First-principles data

crystal & symmetry & system & functional & remark & result & experimental value \\
\hline
PtSi$_5$C$_5$Sn & P3m1 & - & SevenNet-l3i5 (machine-learned potential) & - & E$_{form}$ 0.01 eV/atom & - \\
Ti$_3$Sb & Pm-3n & - & LAK & - & computed bandgap energy 0.00 eV & band gap = 0 eV (a metal, no gap) \\
AlBAs2 & Amm2 & - & PBE+D3(BJ) & - & volume per atom 17.7 Å3/atom & - \\
In$_2$SbBi & P4mm & - & PBE+D3(BJ) & - & E$_{form}$ 0.00 eV/atom & - \\
Ba$_2$RuNbO$_6$ & P4/mmm & +2.4% biaxial strain in the (110) plane, other dimensions held & DFT (PBE) & - & electronic density of states near the Fermi level (within about 0.2 eV) 0.264 states/eV per atom; strain-induced change in total energy 15.70 meV per atom; avg. in-plane stress (+ = tension) 7.716 GPa & - \\
HfSn2S5Se & P3m1 & - & PBE+D3(BJ) & - & volume per atom 22.8 Å3/atom & - \\
WSe$_3$ (tungsten triselenide) & P4/mbm & -1.5% biaxial strain in the (001) plane & HSE06@PBE & doubtful: the step to a band edge, which was taken from another method's bands, may not hold here & computed minimum direct band gap 1.125 eV & - \\
SrTi$_2$SnO$_6$ & P4/mmm & - & DFT (r2SCAN) & - & E$_{form}$ -2.90 eV/atom & - \\
calcite-type ferrous carbonate & - & +2% biaxial strain in the (11-20) plane & DFT (PBEsol) & - & lattice constant a 4.725 angstrom; cell parameter along the c axis 15.19 angstrom; mass density 4.007 g/cm³; average nearest-neighbor distance 1.453 angstrom; smallest first-neighbour distance of carbon 1.291 angstrom; longest C–neighbour distance in the first coordination sphere 1.294 angstrom & unstrained FeCO3 (siderite, R-3c): a = 4.689, c = 15.373 Å, density = 3.9 g/cm³ (given as specific gravity) \\
ReAg & Cmmm & - & PET-OMat-S (machine-learned potential) & - & E$_{form}$ 0.69 eV/atom & - \\
ZrTi3Si4 & Pmm2 & - & PW91 & - & electronic density of states near the Fermi level (within about 0.2 eV) 0.479 states/eV per atom & - \\
Cd$_3$MnS$_4$ & Amm2 & - & DFT (PBE) & - & volume per atom 25.0 Å3/atom & - \\
hexagonal-diamond germanium & P6$_3$/mmc & +1.5% biaxial strain in the (0001) plane & GFN1-xTB (tight binding) & - & lowest q = 0 optical phonon frequency ν$_{opt}$ (minus sign if imaginary) 50.40 cm⁻¹ & - \\
ordered PbZr$_{0.5}$Ti$_{0.5}$O$_3$ & P4/mmm & - & DFT (PBE) & doubtful: it includes the strain energy of another functional's geometry & E$_{form}$ -2.36 eV/atom & - \\
Cs3Ni2ZnF9 & P63/mmc & - & PBE+U & - & E$_{form}$ -2.67 eV/atom & - \\
AgCrHfS4 & P2/m & - & DFT (PBEsol) & - & largest local magnetic moment (spin contribution) 2.764 Bohr magnetons & - \\
BaMnO$_3$ (barium manganite) & R3m & +3% biaxial strain in the (0001) plane & DFT (r2SCAN) & - & net magnetization 0.20 Bohr magnetons per atom & - \\
ordered Hf$_{0.5}$Ti$_{0.5}$O$_2$ & Cm & +3% biaxial strain in the (010) plane & DFT (r2SCAN) & doubtful & m$_h$* (harmonic average over directions) 4.187 m₀; strain-induced change in total energy 23.02 meV per atom & - \\
CoNiO$_2$ & P4/mmm & - & DFT (PBEsol) & not the ground state & average electron speed at the Fermi level 1.805 10⁵ m/s; spin polarization ratio near the Fermi energy -55.46 %; largest local magnetic moment (spin contribution) 2.241 Bohr magnetons & - \\
Ti4Pt3NiGe4 & R3m & - & DFT (PBEsol) & - & volume per atom 16.6 Å3/atom & - \\
bcc gold & - & - & revPBE & - & volume per atom 18.6 Å3/atom & Au (Fm-3m): volume = 16.96 Å³/atom (diffraction) \\
LiCoOSe & R3m & at 1.5 GPa & DFT (PBEsol) & - & m$_h$* (harmonic average over directions) 3.206 m₀ & - \\
K2BaSnO4 & C2/m & +1.2% biaxial strain in the (100) plane & DFT (PBEsol) & - & strain-induced change in total energy 2.107 meV per atom; avg. in-plane stress (+ = tension) 1.757 GPa & - \\
TiCrNi$_2$C$_2$ & P-62m & - & DFT (PBE) & - & lattice constant a 7.764 angstrom; cell parameter along the c axis 3.232 angstrom & - \\